Computed values

Within vdW-DF3-opt2, B1 InAs (-2% biaxial strain in the (001) plane) is found to have an average volume per atom of 22.6 Å^3/atom. Experimentally, unstrained InAs (F-43m) has a volume of 27.79 Å³/atom (diffraction).
Ag3Rb3Sb2 (space group R-3m) (on the lattice of Cs3Ag3Sb2) was studied in r2SCAN (remark: without LO-TO splitting), where its maximum zone-center phonon frequency (no LO-TO splitting) equals 186 cm⁻¹.
Within r2SCAN, CaO2 (space group C2/c) is found to have a calculated direct band gap of 3.567 eV.
ZnPtTi4 (space group P4/mmm) was studied in LDA (remark: doubtful: it includes the strain energy of another functional's geometry), where its formation enthalpy equals -0.45 eV atom⁻¹.
Al4PtIr2 (space group R-3m) was studied in PBEsol (remark: without LO-TO splitting), where its maximum zone-center phonon frequency (no LO-TO splitting) equals 372 cm⁻¹.
Within r2SCAN, In2AsP (space group Cm) is found to have an avg. distance from P to its 4 NNs of 2.574 Å and an avg. distance from As to its 4 NNs of 2.628 Å.
Within PBEsol, CdCu2SiS2Te2 (space group C2) is found to have an average volume per atom of 22.6 Å^3/atom.
TiCrSi3C5 (space group P3m1) (-0.5% biaxial strain in the (0001) plane) was studied in PBEsol+DMFT, where its largest lasting magnetic moment of any d shell in the paramagnetic regime equals 1.785 Bohr magnetons and its largest instantaneous d-shell moment m_inst equals 2.413 Bohr magnetons.
Within LDA, D022 Al3V (-0.5% biaxial strain in the (110) plane) is found to have a DOS within ~0.2 eV of E_F of 0.240 states/eV per atom, a ⟨v_F⟩ of 2.061 10⁵ m/s, an energy relative to the unstrained structure of 0.776 meV per atom and a mean in-plane stress (negative in compression) of -1.809 GPa.
Within r2SCAN, Al3GaP3Sb (space group Cm) is found to have a lowest optical phonon frequency at Γ (imaginary shown as negative) of 66.70 cm⁻¹.
Ga2CuAsS2 (space group I-4m2) was studied in HISS, where its calculated band gap E_g equals 1.69 eV.
Within PBEsol, In2SiGeO7 (space group Imma) is found to have a polycrystalline shear modulus in the Voigt-Reuss-Hill approximation of 92.86 GPa, an E_VRH of 245.1 GPa, a frequency of the highest optical mode at Γ in the computed cell of 845.4 cm⁻¹, a ν_VRH of 0.320, an isotropic aggregate V_P of 7.274 km s⁻¹ and a transverse elastic wave velocity in the polycrystal of 3.744 km s⁻¹.
SnAuBa (space group Imm2) was studied in r2SCAN, where its ρ(300 K) equals 58.6 uOhm cm.
SnIrTa (space group F-43m) was studied in rev-vdW-DF2, where its average volume per atom equals 20.2 Å^3/atom.
Within HSE06, SnPb2Se3 (space group Immm) is found to have a calculated direct band gap of 0.329 eV. When SnPb2Se3 (alloy, Fm-3m) is measured, the band gap is 0.1 eV (film, doped, 2 K, infrared Landau-level magneto-spectroscopy).
Within HSE06, BaSr5S2Se4 (space group C2/m) (remark: doubtful) is found to have an effective mass of electrons of 0.40 m₀.